| compound | space group | lab value | functional | remark | result |
|---|---|---|---|---|---|
| GeMoO4 | Cmmm, orthorhombic | - | r²SCAN+U | - | max. atomic moment 1.06 Bohr magnetons; magnetization 0.00 T; E(lowest non-FM order) − E(FM) -159.4 meV per magnetic atom |
| SnV2Br6 | P-31c, trigonal | - | r²SCAN+rVV10 | - | max. atomic moment 2.50 Bohr magnetons; magnetization 0.00 T; E(lowest non-FM order) − E(FM) -110 meV per magnetic atom |
| Th3Co3Sb4 | I-43d, cubic | - | r2SCAN meta-GGA | - | max. atomic moment 1.08 Bohr magnetons; magnetization 0.16 T; absolute DOS spin polarization at E_F 100 %; E(lowest non-FM order) − E(FM) 22 meV per magnetic atom |
| Fe7Ga3 | C2/m | - | r2SCAN meta-GGA | - | max. atomic moment 2.72 Bohr magnetons; magnetization 1.67 T; absolute DOS spin polarization at E_F 20 %; E(lowest non-FM order) − E(FM) 46 meV per magnetic atom |
| Co2SbTe | P-6m2, hexagonal | - | r²SCAN+rVV10 | - | max. atomic moment 1.49 Bohr magnetons; magnetization 0.43 T; absolute DOS spin polarization at E_F 46 %; E(lowest non-FM order) − E(FM) 32 meV per magnetic atom |
| CoMoTeO6 | P2_12_12, orthorhombic | ordered moment = 3.13 μB (for Co, 10 K, powder neutron diffraction) | r²SCAN+U+rVV10 | - | max. atomic moment 2.61 Bohr magnetons; magnetization 0.00 T; E(lowest non-FM order) − E(FM) -12 meV per magnetic atom |
| AlNb7V7AsO32 | P1, triclinic | - | r²SCAN+U | the magnetic order is undecided | max. atomic moment 1.46 Bohr magnetons; magnetization 0.05 T; E(lowest non-FM order) − E(FM) -15 meV per magnetic atom |
| Gd2GaTaO7 | Imma, orthorhombic | - | r2SCAN meta-GGA | - | max. atomic moment 6.84 Bohr magnetons; magnetization 0.00 T; E(lowest non-FM order) − E(FM) -3 meV per magnetic atom |